Computed values

Formula & Symmetry & Case & experiment & Method & Volume per atom [Å³/atom] \\
\hline
PtSeTe & P-6m2, no. 187 & - & - & rev-vdW-DF2 & 23.2 \\
Ni5Pt2Fe & P4/mmm, no. 123 & biaxial ε∥ = +1.5%, (001) plane & - & PET-OMat-S (machine-learned potential) & 12.4 \\
SnAg8Se6 & Pmn2_1, no. 31 & - & volume = 22.80 Å³/atom (diffraction) & DFT-PBE & 24.1 \\
MoZrTi2S8 & C2/m, no. 12 & - & - & DFT-PBEsol & 18.9 \\
SnCdO2 & I4mm, no. 107 & - & - & DFT (LDA) & 17.5 \\
GaIn2As3 & I-4m2, no. 119 & biaxial ε∥ = +1.5%, (001) plane & - & PBE+D3 & 27.8 \\
ordered In0.5Ga0.5N & P3m1, no. 156 & - & - & DFT (LDA) & 13.2 \\
B2 AuCd & Pm-3m & - & volume = 18.30 Å³/atom (diffraction) & DFT-PBEsol & 18.3 \\
Mg4SnSiO8 & F-43m & - & - & DFT-PBE & 10.9 \\
Sn2InLiO6 & R3, no. 146 & - & - & DFT-PBEsol & 12.0 \\
MoTiSe2Te2 & Pm, no. 6 & - & - & PBE+D3(BJ) & 22.4 \\
CoPt3GeSi3 & Pm & - & - & vdW-DF-cx & 14.6 \\
ordered LiIn0.5Ga0.5O2 & P-6m2, no. 187 & - & - & DFT-PBE & 12.5 \\
NiCo2Ir & P3m1, no. 156 & -0.5% [1-100] uniaxial strain & - & PET-OMat-S (machine-learned potential) & 12.0 \\
AlInS3 & R-3, no. 148 & - & - & PET-OMAD-S (machine-learned potential) & 19.4 \\
InBaAs & P3m1, no. 156 & - & - & SevenNet-0+D3(BJ) (machine-learned potential) & 31.9 \\
ordered Hf0.5Ti0.5S2 & P-3m1, no. 164 & +1.2% [0001] uniaxial strain & - & PET-MAD-S 1.6+D3(BJ) (machine-learned potential) & 20.9 \\
ordered Al0.5Ga0.5As & Cm, no. 8 & ordered, space group Cm, 44% unlike pairs & - & DFT-PBEsol & 23.0 \\
Zn5La & P6/mmm, no. 191 & - & volume = 18.36 Å³/atom (296 K, diffraction) & DFT-PBEsol & 17.4 \\
PbSi4C7 & P-6, no. 174 & - & - & GFN1-xTB (tight binding) & 14.6 \\
zinc-blende CdSe & F-43m & - & CdSe (P63mc): volume = 28.05 Å³/atom (diffraction) & SevenNet-l3i5 (machine-learned potential) & 29.9 \\
o-MnLiO2 & - & - & volume = 9.23 Å³/atom (diffraction) & DFT-r2SCAN & 9.1 \\
ordered Hf0.6Ti0.4N & R-3m, no. 166 & +2% [0001] uniaxial strain & - & DFT-PBEsol & 10.7 \\
GaAlSr & P-6m2, no. 187 & - & - & PET-OMat-S (machine-learned potential) & 27.1 \\